{"formula": "Ti4GaC3", "sg": "P63/mmc", "case": "-1% biaxial strain in the (0001) plane", "experimental value": "unstrained Ti4GaC3 (P63/mmc): a = 3.069, c = 23.44 Å (single crystal, single-crystal X-ray diffraction)", "xc": "r2SCAN", "a [Å]": 3.053, "length of lattice vector c [Å]": 23.31, "theoretical density [g/cm³]": 5.248, "mean NN distance [Å]": 2.185, "shortest Ga–neighbor distance in the first coordination shell [Å]": 2.818, "distance from gallium to the furthest atom in its first coordination sphere [Å]": 3.053}
{"formula": "ZrTi3C2Se2", "sg": "P3m1", "xc": "r2SCAN", "theoretical density [g/cm³]": 6.081, "mean NN distance [Å]": 2.319, "a [Å]": 3.326, "length of lattice vector c [Å]": 11.88, "average nearest-neighbor distance at the 3-coordinate Zr site [Å]": 2.302}
{"formula": "monoclinic Hf2Al2O7", "sg": "No. 12", "xc": "r2SCAN+rVV10", "hole effective mass mh* harmonically averaged over directions [m_e]": 1.659}
{"formula": "kesterite Cu2ZnSnSe4", "sg": "I-4", "case": "+3% shear strain between [100] and [001]", "experimental value": "unstrained Cu2ZnSnSe4 (tetragonal, I-4): band gap 1.0 eV", "xc": "HSEsol", "computed minimum vertical band gap [eV]": 0.645}
{"formula": "rhombohedral AlCu3Ni3Pt", "sg": "No. 160", "xc": "r2SCAN", "cell volume per atom [Å³ per atom]": 11.8}
{"formula": "orthorhombic TiHfSi4", "sg": "No. 22", "case": "biaxially strained by +2.4% in the (001) plane", "xc": "r2SCAN", "DOS within ~0.2 eV of EF [states/eV per atom]": 0.334, "half-trace of the in-plane stress tensor (compression negative) [GPa]": 6.525}
{"formula": "trigonal Al2Cr3NbC2", "sg": "No. 156", "xc": "HSE06", "bulk elastic modulus [GPa]": 207}
{"formula": "carbon dioxide-III", "sg": "No. 64", "experimental value": "CO2 (Pa-3): volume 14.82 Å³/atom (150 K, diffraction)", "xc": "rVV10", "remark": "doubtful: two programs disagree under rVV10", "cell volume per atom [Å³ per atom]": 13.7}
{"formula": "cubic AuScBa2S6", "sg": "No. 225", "xc": "MS-PBEl", "DOS within ~0.2 eV of EF [states/eV per atom]": 0.477}
{"formula": "tetragonal RuMnSe2", "sg": "No. 115", "xc": "LDA", "local orbital moment on the most magnetic species [μ_B]": 0.044}
{"formula": "Li2HfS2Se", "sg": "C2/m", "xc": "PBEsol", "average nearest-neighbor distance at the 7-coordinate Li site [Å]": 2.852}
{"formula": "rhombohedral Ba2ZnWO6 (barium zinc tungstate)", "sg": "No. 166", "xc": "HSE06", "computed band gap [eV]": 4.58}
{"formula": "cubic TlCoRhTi", "sg": "No. 216", "xc": "SevenNet-0 (machine-learned potential)", "frequency of the lowest Γ-point optical mode (negative values denote imaginary frequencies) [1/cm]": 63.94}
{"formula": "tetragonal NiRb2Cl5", "sg": "No. 107", "xc": "MACE-MPA-0 (machine-learned potential)", "frequency of the lowest Γ-point optical mode (negative values denote imaginary frequencies) [1/cm]": 48.55}
{"formula": "4H-gallium monoselenide", "case": "+3.6% shear deformation between [11-20] and [0001]", "experimental value": "GaSe (P63mc): band gap 3.5 eV (film, 1 layer, 77 K, scanning tunnelling spectroscopy)", "xc": "r2SCAN+D3(BJ)", "computed minimum vertical band gap [eV]": 1.416}
{"formula": "rhombohedral Al3N2As", "sg": "No. 155", "xc": "r2SCAN+rVV10", "CBM effective mass [m_e]": 0.29}